First-principles data

With r2SCAN+D3(BJ)-ATM, we obtain for In replacing Zn in Hg2Zn2SeTe3 (P-4m2) (1 in 8) (remark: doubtful: it includes the strain energy of another functional's geometry) a substitution energy of 0.81 eV. With LDA, we obtain for the (110) face of Ru3GeSi2 (P4/mmm) (4.2 Å film) a work function Φ of 5.03 eV. Calculations on the (11-20) face of MgPbSe2 (R3m) (8.0 Å film) with mBEEF yield an electron affinity (EA) of 3.06 eV. Measurements on bulk SnS2 (P-3m1) find a smallest direct gap of 2.88 eV (optical measurement). With r2SCAN+D3(BJ), we obtain for a sheet of 2H-SnS2 (P-3m1) (3 layers) a calculated min. direct gap of 2.133 eV. With r²SCAN, we obtain for the (100) face of Ba2Y2Bi2S (I4/mmm) (12.9 Å film) an average nearest-neighbor distance of 2.955 Å, a slab thickness d between the centres of the outermost atoms of 10.86 Å and a shortest nearest-neighbor distance of 2.585 Å. When BiNbO4 (Pnna) is measured, the highest zone-centre phonon is 894 cm⁻¹ (powder, Raman scattering at room temperature). With GGA-PBEsol, we obtain for BiNbO4 (I41/a) (remark: without LO-TO splitting) an ω_max(Γ) of 769 1/cm. Calculations on the (110) surface of La2AlSi (P21/m) (10.0 Å film) with r²SCAN yield a near-Fermi-level density of states (DOS, window half-width ≈ 0.2 eV) of 0.602 states/eV per atom. With HSE, we obtain for the (10-10) face of PdSn (P63/mmc) (7.1 Å film) a near-Fermi-level density of states (DOS, window half-width ≈ 0.2 eV) of 0.379 states/eV per atom.